First-principles data

HgGa₄As₄Se (R3m); derived from AMSET without the carriers' screening of phonons (r2SCAN's bands fitted to HSE06's, with spin-orbit coupling), and from the phonons' Boltzmann equation (r2SCAN+rVV10); maximum n-type thermoelectric figure of merit at 600 K (κL scaled from 300 K): 0.223
Sc₄TeS₂ (Cmcm); r2SCAN+rVV10; magnetic moment per atom: 0.00 μ_B/atom
Ni₄InSb (P6̄m2); DFT (r2SCAN); bulk modulus: 162 GPa
SrAg2Sn2 (I4/mmm); Meep, on r2SCAN+rVV10; wire grid polarizer contrast ratio at 248 nm: 19.8 dB; WGP transmission T (λ = 248 nm): 44 %
melilite-type Er₂Be₂GeO₇; Boltzmann equation in r2SCAN; r2SCAN BTE coherent share of κ_lat at 300 K: 10.85 %; mean relative phonon linewidth at 300 K (r2SCAN): 2.5 %; average κL at 300 K (BTE, r2SCAN): 4.42 W/(m K)
D023-ZrGa3 (I4/mmm); r2SCAN, from the optical spectrum; plasma frequency of the conduction electrons: 4.96 eV
LaMoO₄ (P2₁/c); DFT (r2SCAN); bulk modulus: 50 GPa
Ga₂SiTe (Pna2₁), gap: HSE06, wavelength: 2000, thickness: 500; r2SCAN with independent particles and HSE06's gap, where absorption reaches 1 per μm (remark: 0.57 eV above the gap); photon energy at which the absorption coefficient reaches 1 μm⁻¹: 1.75 eV
Cu₂CdSiTeS₃ (Cm); DFT (r2SCAN); D_calc: 4.83 g cm⁻³; energy relative to competing phases: 58 meV/atom; atomisation energy per atom: 3.58 eV per atom
NbPt₂(110) surface (Immm); DFT (r2SCAN); specific surface energy: 1.99 J/m²
Y₄C₅ (Pbam); r2SCAN+rVV10; ωp,mid/ωp,max (principal values): 0.88; solar absorption efficiency of a flat surface: 59 %; T_vis (daylight, 10 nm thick film): 52 %; quasi-static Q_LSPR (−ε1/ε2) at 633 nm: 0.00; reflectivity at 633 nm: 32 %; polarised reflectance contrast ΔR at 633 nm: 5 points
PbO (Cmcm); r2SCAN+rVV10; magnetic moment per atom: 0.00 μ_B/atom
TaRu₂ (I4/mmm); DFT (r2SCAN); bulk modulus: 260 GPa
Zn₂Ge₃O₈(112̄0) surface (P6₃mc); r2SCAN+U; specific surface energy: 1.13 J/m²
ZnCrO4 (Cmcm); the Bethe-Salpeter equation (on r2SCAN's bands, from G0W0's gap); theoretical excitation energy of the lowest bright exciton (using the G0W0 quasiparticle gap): 3.20 eV
CuCrSnS₄ (Imma); DFT (r2SCAN); theoretical Eg^dir: 0.70 eV; vs lab value: CuCrSnS4 (cubic, Fd-3m): band gap = 0.9 eV
ZnAl₂GeN₄ (I4̄2m); r2SCANh; V/N: 10.8 Å³/atom
ZrTi₂C (Cmmm); DFT (r2SCAN); G: 73 GPa; Young's modulus: 185 GPa
ordered Mg₀.₇₅Zn₀.₂₅Te (P4̄3m); strained cells' stresses (r2SCAN); longitudinal elastic constant supplied to AMSET: 61 GPa
V₂SiO₄ (Fd3̄m); Meep, on r2SCAN+U with the gap of HSE06; wire grid polarizer contrast ratio at 248 nm: 10.3 dB; WGP transmission T (λ = 248 nm): 66 %
Hf₃Zn₃C (Fd3̄m); DFT (r2SCAN); ωp,mid/ωp,max (principal values): 1; solar absorption efficiency of a flat surface: 46 %; T_vis (daylight, 10 nm thick film): 26 %; quasi-static Q_LSPR (−ε1/ε2) at 633 nm: 0.02; reflectivity at 633 nm: 54 %; polarised reflectance contrast ΔR at 633 nm: 0 points
Nb2OsH2 (I4/mmm); DFT (r2SCAN); D_calc: 11.30 g cm⁻³; energy relative to competing phases: -18 meV/atom; atomisation energy per atom: 5.41 eV per atom; total density of states (TDOS) at EF: 0.71 per eV per atom
Ruddlesden-Popper Ba₂ZrO₄; DFT (r2SCAN); V/N: 16.9 Å³/atom; vs lab value: volume = 17.16 Å³/atom (diffraction)
BeAl₂SiN₄ (Pc); TASK; theoretical Eg^dir − Eg (TASK): 0.13 eV
InAlSeS₂ (Cc), wavelength: 193, thickness: 2000, diameter: 80, bias: 5, gap: HSE06, bands: semilocal, electron mobility: 200; AMSET (on r2SCAN's bands) (remark: with an input set by hand); μp in the photodiode: 2.6 cm2/V·s
LiIn₅O₈ (F4̄3m); hybrid DFT (HSE06); V/N: 13.1 Å³/atom
HgZn₂Se₃ (Cc); r2SCAN+rVV10; theoretical band gap Eg: 0.85 eV
Cu2ZnSnTe2Se2 (C2); DFT (r2SCAN); bulk modulus: 57 GPa
SrPd₄Sb₂(210) surface (P4₂/mnm); DFT (r2SCAN); workfunction: 3.54 eV
GeTeSe (P2₁/c); r2SCAN+D4; bulk modulus: 13 GPa
inverse Heusler Fe₂NiAl, double counting: fixed, bands: r2scan, kelvin: 600, wavelength: 5000; r2SCAN+DMFT at 600 K with a fixed double counting, paramagnetic, from the conductivity under 0.5 eV; ħω_p (DMFT, σ(ω) integrated from 0 to 0.5 eV): 3.56 eV
InNbS₂ (P6̄m2); r2SCAN+rVV10, with independent particles; imaginary refractive index k of the film at 365 nm: 2.10; refractive index n of the film at 365 nm: 2.43